Computed values

Crystal & Space group & Case & Theory & Remark & Result & experiment \\
\hline
In2AlN3 & R3 & - & PBE & doubtful & static dielectric constant κ 12.6 & - \\
Hf4ZnPbC2 & P-6m2 & - & MACE-MPA-0 (machine-learned potential) & - & lowest zone-center optical phonon frequency (negative if imaginary) 44.41 cm⁻¹ & - \\
SbFeO3 & R3m & uniaxially strained by +1.5% along [0001], zero transverse strain & r2SCAN & - & conduction-band effective mass 2.94 mₑ & - \\
W2Mo & Fmmm & - & PBEsol & - & V/N 15.6 Å^3/atom & - \\
B1 AgCl & - & - & PET-MAD-S 1.6 (machine-learned potential) & - & V/N 21.5 Å^3/atom & volume = 21.33 Å³/atom (diffraction) \\
MnBr2 & C2/m & - & rev-vdW-DF2 & - & mean distance d_avg of the 4 nearest atoms from the Mn site 2.673 Å & - \\
Sn5Ge4Si & Cm & - & GFN1-xTB (tight binding) & - & lowest zone-center optical phonon frequency (negative if imaginary) 16.86 cm⁻¹ & - \\
Zr4CAs4 & I4/mmm & at a pressure of 1 GPa & RPBE & - & calculated bandgap energy 0.00 eV & - \\
LaLuAl2O6 & P4/mmm & - & PBE0@PBE & - & calculated smallest valence-to-conduction band gap at the same k-point 6.124 eV & - \\
LiBiO3 & R-3 & - & SevenNet-0+D3(BJ) (machine-learned potential) & - & compression modulus 71 GPa & - \\
hexagonal GdCu5 & - & under biaxial strain of +2% in the (0001) plane & PBE & - & electronic DOS g(EF) 0.632 states/eV per atom; spin polarisation near the Fermi level 10.72 % & - \\
CuPt-ordered In2PAs & R3m & +1.5% biaxial strain in the (0001) plane & PBE & - & ε⊥ (normal to the (0001) plane) -0.848 % & - \\
RuCo3NiSi10 & Cm & uniaxially strained by +2% along [010], zero transverse strain & r2SCAN & - & ⟨dNN⟩ 2.318 Å; shortest Ru–neighbor distance in the first coordination shell 2.424 Å; maximum first-shell bond length around ruthenium 2.451 Å & - \\
ScYN2 & P4/mmm & - & LDA & - & formation energy -2.20 eV per atom & - \\
WSi2 & Immm & on the lattice of TiSi2 & SevenNet-l3i5 (machine-learned potential) & without LO-TO splitting & ω_max(Γ) 412 cm⁻¹ & WSi2 (I4/mmm): highest zone-centre phonon = 450 cm⁻¹ (film, Raman scattering) \\
S & P3121 & - & PBE & doubtful & V/N 34.0 Å^3/atom & S (Fddd): volume = 25.78 Å³/atom (diffraction) \\
BiPb2NbO6 & Pmm2 & - & SevenNet-l3i5 (machine-learned potential) & without LO-TO splitting & ω_max(Γ) 826 cm⁻¹ & - \\
Ga2SeS & Pmn21 & at a pressure of 2 GPa & LDA & - & calculated smallest valence-to-conduction band gap at the same k-point 1.628 eV & - \\
antiperovskite Sc3BIn & Pm-3m & - & PBEsol & doubtful: differences from other cells or methods may come from unequal k-meshes, smearings or other settings & compression modulus 83 GPa & - \\
cubic perovskite CsSnBr3 & - & uniaxial strain ε = -1% along [110] & PET-OMat-S (machine-learned potential) & - & lowest zone-center optical phonon frequency (negative if imaginary) 13.44 cm⁻¹ & - \\
CdSbSnI & Pmmn & - & RPBE & doubtful: it includes the strain energy of another functional's geometry & formation energy -0.09 eV per atom & - \\
InSe & - & atomically thin sheet, uniaxial strain of +1.6% in the sheet plane, transverse to the shortest primitive vector & PBE & - & strain energy 1.293 meV per atom; uniaxial stress as force per unit width (positive for tension) 0.717 N/m & - \\
LaAgO2 & R-3m & - & PBEsol & - & static dielectric constant κ 11.8 & - \\
SiGe & P21/m & under biaxial strain of -1.2% in the (001) plane & GFN1-xTB (tight binding) & - & V/N 22.8 Å^3/atom & - \\
Ba2ZrPbO6 & Fm-3m & +1.5% biaxial strain in (111), no Poisson relaxation & r²SCAN+rVV10 & - & conduction-band effective mass 0.37 mₑ & - \\
In4TeSe2S & P3m1 & - & PET-MAD-S 1.6+D3(BJ) (machine-learned potential) & without LO-TO splitting & ω_max(Γ) 264 cm⁻¹ & - \\
MoFeNi2 & P4/mmm & - & PBEsol & - & calculated bandgap energy 0.00 eV & - \\
Sc2Nb2CN3 & R-3m & - & PET-MAD-S 1.6 (machine-learned potential) & without LO-TO splitting & ω_max(Γ) 676 cm⁻¹ & - \\
HfTi2Nb2N5 & R3m & -1% uniaxial strain along [11-20] & PBEsol & - & average DOS within approximately ±0.2 eV of the Fermi level 0.365 states/eV per atom; strain energy 1.408 meV per atom; uniaxial stress σ (positive in tension) -4.174 GPa & - \\
Sn2GeSi3N8 & Pm & - & PBEsol & doubtful & hole effective mass (harmonic mean over directions) 1.559 mₑ & - \\
cubic perovskite CaSnO3 & - & - & rSCAN & - & lowest zone-center optical phonon frequency (negative if imaginary) -134.7 cm⁻¹ & - \\
L12 FePd3 & Pm-3m & +2.4% biaxial strain in (110), no Poisson relaxation & PBEsol & - & total magnetic moment per atom 1.08 Bohr magnetons per atom & unstrained FePd3 (Cu3Au type, Pm-3m): saturation moment per atom = 1.06 μB (300 K) \\